Al1 Ga2 N3 [#119], at 7.5 gigapascals; DFT-r2SCAN; calculated direct gap Eg,dir 3.154 eV; vs measured: Al1 Ga2 N3 (alloy, P63mc): band gap = 4.09 eV (film, photoluminescence peak)
Be1 Se2 Zn1 [#31]; TASK; calculated direct gap Eg,dir 3.774 eV